Computed values

Formula  Symmetry  Case  measured  Method  Remark  Result
Ga2SiO5  Pnnm  -  -  DFT (PBE)  -  m_e* 0.35 m0
BiGe2SbTe5  Cm  -2.25% (001) biaxial strain  -  HSE06 hybrid DFT  -  calculated E_g (direct) 0.479 eV
cubic O3Re  -  +0.5% (110) biaxial strain  -  TPSS  -  average band velocity magnitude at E_F 8.435 10⁵ m/s; ΔE vs. the undeformed cell 0.800 meV/atom; mean biaxial stress (tension positive) 2.182 GPa
NbV3O8 (niobium vanadium oxide)  Cm  AFM stacking of FM (010) layers  -  HSE06 hybrid DFT  -  total magnetic moment per atom 0.00 μB/atom
rutile O2Ti  -  -0.75% strain applied along the [001] axis  unstrained O2Ti (rutile, P42/mnm): smallest direct gap 3.2 eV  HSE06 hybrid DFT  -  calculated E_g (direct) 3.414 eV
AsI3  -  free-standing 2D crystal, in-plane ε_xx = ε_yy = +0.5%  -  PET-OMat-S (machine-learned potential)  -  ΔE vs. the undeformed cell 0.202 meV/atom; average in-plane stress (tensile positive) 0.111 N/m
BaS2 (barium sulfide)  C2/c  under +2.25% shear between [100] and [010]  -  r2SCAN meta-GGA  doubtful  hole effective mass (harmonic mean over directions) 1.532 m0
Al2AsP  P3m1  -1% (0001) biaxial strain  -  DFT-LDA  -  ε_s 10.9
In3AlN4 (indium aluminum nitride)  Pm  +0.75% (100) biaxial strain  -  r2SCAN meta-GGA  -  hole effective mass (harmonic mean over directions) 0.275 m0; ΔE vs. the undeformed cell 1.358 meV/atom; mean biaxial stress (tension positive) 2.202 GPa
monoclinic AlGaO3  C2/m  under +1.8% shear between [010] and [001]  -  DFT (PBEsol)  -  mean nearest-neighbor separation 1.807 Å; shortest Ga–neighbor distance in the first coordination shell 1.930 Å; maximum distance from Ga to its first-shell neighbors 2.094 Å
CsInNb2O7 (cesium indium niobium oxide)  P4/mmm  -  -  DFT (PBEsol)  -  atomic volume 15.1 A^3/atom
Na2H3CO4F  P21/m  -2% (010) biaxial strain  -  r2SCAN meta-GGA  -  calculated E_g (direct) 6.080 eV
cubic O3PbTi  -  -  -  DFT (PBEsol)  -  hole effective mass (harmonic mean over directions) 0.414 m0
NbS2Te2W  P-6m2  under +1.8% shear between [11-20] and [1-100]  -  PBE+D3(BJ)  -  mean nearest-neighbor separation 2.595 Å; shortest S–neighbor distance in the first coordination shell 2.478 Å; maximum distance from S to its first-shell neighbors 2.491 Å
cubic OSZr  -  uniaxial [111] strain of +1.5%, laterally clamped  -  PET-MAD-S 1.6 (machine-learned potential)  -  ΔE vs. the undeformed cell 2.288 meV/atom; σ (uniaxial, tension positive) 3.097 GPa
MgO (magnesium oxide)  Fm-3m  -2.4% strain applied along the [111] axis  unstrained MgO (Fm-3m): volume 9.34 Å³/atom (diffraction)  r2SCAN meta-GGA  -  atomic volume 9.1 A^3/atom